Computed values

Calculations on Au3Y (Pmmn) with r²SCAN yield a lattice parameter a of 5.017 Å, a b of 6.195 Å and a c of 5.105 Å.

Calculations on CdBiO2Cl (P2_1/m) with GGA-PBEsol yield a heat of formation of -1.24 eV per atom.

Calculations on Rb2CO3 (P2_1/c) with GGA-PBE yield a lattice parameter a of 5.968 Å, a c of 7.702 Å and a ∠(a, c) of 95.41 degrees.

Calculations on alabandite (MnS) with GGA-PBEsol yield a cell volume per atom of 15.6 Å³ per atom. Experiment gives it a volume of 17.82 Å³/atom (diffraction).

Calculations on cubic Laves phase Ir2Ho with HSEsol yield a heat of formation of -0.90 eV per atom.

Calculations on scheelite WCaO4 with rVV10 yield a C33 of 132 GPa, a C44 of 33.3 GPa and a C66 of 40.8 GPa. In experiments on it, the C33 is 128 GPa (single crystal, 293 K), the C44 is 33.7 GPa (scheelite, single crystal, 298 K) and the C66 is 44.9 GPa (single crystal, 293 K).

With revTPSS, we obtain for AlN (F-43m) a lattice parameter a of 4.384 Å. As measured, it has a = 4.38 Å (zincblende).

With GGA-PBEsol, we obtain for Al5Y3O12 garnet (r2SCAN-optimized structure) (remark: on the structure from r²SCAN, of the electrons alone, at long wavelengths) an index of refraction of 1.92 and a birefringence of 0.000. In experiments on it, the refractive index is 1.83 (garnet, single crystal, at 589 nm, synthetic crystal).